Computed values

crystal, space group, theory, remark, result, experimental value
eulytine (Bi4Si3O12), -, PBE0, -, enthalpy of formation -2.05 eV per atom, -
zinc blende CuCl, -, optB86b-vdW, -, incompressibility 56 GPa, "bulk modulus 40 GPa (cubic ZnS type, mean cation polyhedral modulus, equals crystal's by symmetry)"
KIO4, I41/a, LDA, -, calculated band gap E_g 2.27 eV, -
orthorhombic LaInO3, -, HSE06+D3, -, calculated direct gap E_g^dir 4.54 eV, -
D022 VNi3, -, HSE06, -, length of lattice vector a 3.477 Å; c 7.117 Å, a = 3.55 Å (TiAl3 type (DO22))
zinc blende CuF, -, BEEF-vdW, -, atomic volume 15.2 Å³ per atom, -
K3Cr2P3S12, P21/c, HSE06, it relaxed far from the starting structure, calculated direct gap E_g^dir 3.09 eV, -
rock-salt CaTe, Fm-3m, HSE06, -, isotropic shear modulus 25.5 GPa; polycrystalline Young's modulus E 62.9 GPa; polycrystalline Poisson's ratio ν 0.232; c11 87.8 GPa; c12 14.8 GPa; c13 14.8 GPa, -
zinc blende BeSe, F-43m, PBE, -, calculated direct gap E_g^dir 4.16 eV, "smallest direct gap 5.5 eV (zincblende, direct gap at zone centre)"
cubic Hf3N4, I-43d, PBE0, -, incompressibility 227 GPa, "bulk modulus 227 GPa (powder, compression measurements)"
Hg3AsS4Br, P63mc, PBE, -, atomic volume 28.3 Å³ per atom, -
danburite (CaSi2B2O8), -, HSE06, -, static dielectric constant κ 7.1, "static permittivity 6.74 (by parallel-plate capacitance, on a single crystal)"